According to DFT (r2SCAN), O₄PtS (C2/c) has a r2SCAN gap without SOC of 2.24 eV.
According to DFT (r2SCAN), BaZrS₃ (barium zirconium sulfide) (P6₃/mmc) has a r2SCAN gap without SOC of 0.20 eV. When BaZrS3 (Pnma) is measured, the band gap is 1.78 eV (powder, diffuse reflectance).
At the DFT (r2SCAN) level, LaHBrCl (R3m) shows a r2SCAN gap without SOC of 4.44 eV.
At the DFT (r2SCAN) level, Na₂O₆TeU (R3) shows a r2SCAN gap without SOC of 1.15 eV.
At the DFT (r2SCAN) level, AgZn₂GaS₄ (silver zinc gallium sulfide) (I-42m) shows a r2SCAN gap without SOC of 2.04 eV.
According to DFT (r2SCAN), Cs₃ScTa₂O₈ (cesium scandium tantalum oxide) (P-3m1) has a r2SCAN gap without SOC of 4.91 eV.
At the DFT (r2SCAN) level, TlCaIO6 (P-31c) shows a r2SCAN gap without SOC of 2.20 eV.
At the DFT (r2SCAN) level, Pb2Sn3S8 (C2/m) shows a r2SCAN gap without SOC of 0.77 eV.